First-principles data

At the r2SCAN+rVV10 level, Ac2PdSb2Te2 [P4mm] shows a volume of 31 Å³/atom.
At the vdW-DF3-opt2 level, ordered TaSe0.5S2.5 [No. 11] shows a volume of 19 Å³/atom.
According to r2SCAN+rVV10, Hg3P2Cl2 [No. 12] has a volume of 29 Å³/atom.
At the DFT (r2SCAN) level, PdPrSb [No. 187] shows a volume of 25 Å³/atom.
According to DFT (r2SCAN), AlPtNb6 [No. 200] has a volume of 17 Å³/atom.
At the r2SCAN+rVV10 level, Na5Bi4 [I4/mmm] shows a volume of 29 Å³/atom.
At the r2SCAN+rVV10 level, Na2SiO3 [No. 36] shows a volume of 13 Å³/atom. Experiment gives it a volume of 12.58 Å³/atom (diffraction).
At the r2SCAN+rVV10 level, TaO2(OH)·H2O [Pc] shows a volume of 9 Å³/atom.
At the r2SCAN+rVV10 level, BeCaB [No. 187] shows a volume of 15 Å³/atom.
According to DFT (r2SCAN), SrRb2GeO4 [No. 7] has a volume of 21 Å³/atom.
According to hybrid DFT (HSE06), SnBa2PoO6 [No. 225] has a volume of 15 Å³/atom.
According to DFT (PBE), InHg2Mg2 [No. 107] has a volume of 23 Å³/atom.